Computed values

| crystal | symmetry | case | method | remark | electron affinity [eV] | observed |
|---|---|---|---|---|---|---|
| As₄Ga₅Sb(0 1 0) slab | Cm | 6.2 Å thick film | DFT-PBE | - | 4.6 | - |
| BeS₃SeZn₃(112̄0) slab | P3m1 | 3.7 Å thick film | PBE+D3(BJ) | - | 2.9 | - |
| α-lithium metaborate(0 1 0) slab | - | 10.9 Å thick film | HSE06@PBE | - | 0.9 | - |
| SnSSe | Cm | sheet, 2 layers | vdW-DF | doubtful | 5.2 | - |
| Ge₂N₄Si(0 1 0) slab | P2₁/m | 4.5 Å thick film | PBE0@PBE | - | 4.8 | - |
| Na2TeO3 | Pma2 | (100) surface, 21.2 Å film | DFT-PBE | - | 1.6 | - |
| Ge6Si | C2/m | (001) surface, 9.2 Å film, hydrogen-capped | DFT-PBEsol | - | 3.7 | - |
| 4H-SiC | P63mc | (10-10) surface, 10.7 Å film, hydrogen-capped | DFT-PBE | - | 2.4 | - |
| Mo₄S₆SeTe | - | atomically thin sheet | HSE06@PBE | doubtful | 3.3 | - |
| GeSi₅(0 1 0) slab | Imm2 | H-passivated thin film, t = 5.8 Å | DFT-PBE | - | 3.3 | - |
| MgCdZn3Se5 | Imm2 | (100) surface, 6.1 Å film | DFT-PBEsol | - | 3.9 | - |
| Ga2SeS | C2/m | sheet, 1 layer | PBE+D3(BJ) | - | 3.8 | - |
| MoS₄W | - | Va_S⁰ (next to 1 Mo and 2 W) in a sheet, 36-site supercell | DFT-PBEsol | - | 4.6 | - |
| rhombohedral germanium selenide | - | atomically thin sheet, 2-layer stack | HSE06@PBE | doubtful | 4.3 | GeSe (Pnma): electron affinity 4.27 eV (ionisation energy less the band gap) |
| silver tantalate(112̄0) slab | R3̄c | 8.2 Å thick film | DFT-r2SCAN | - | 3.8 | - |
| Al₂As₂GaP(0 1 0) slab | Cm | 8.0 Å thick film | AM05 | - | 4.1 | - |
| HfZrO4 | Pmmn | (100) surface, 5.3 Å film | DFT (LDA) | - | 2.4 | - |
| CdCl2-type cadmium bromide | - | atomically thin sheet, 3-layer stack | PBE+D3 | - | 4.3 | - |
| AlGaNP(112̄0) slab | P3m1 | 8.6 Å thick film | MS2 | - | 3.7 | - |
| Ag₂AlAs₂GaI₂(1 0 0) slab | C2 | 12.3 Å thick film | DFT-r2SCAN | - | 4.0 | - |
| GeSiO4 | P21/c | (001) surface, 7.0 Å film | PBE+D3(BJ) | - | 4.1 | - |
| GeSb₂Se₂Te₂ | - | Va_Ge⁰ in a sheet, 28-site supercell | DFT (LDA) | doubtful | 5.2 | - |
| zinc metastannate(1 0 0) slab | C2/m | 19.0 Å thick film | PBE+D3(BJ) | - | 5.5 | - |
| Sb₄Se₃Te₃ | Pm | atomically thin sheet, 1L | DFT (LDA) | - | 4.4 | - |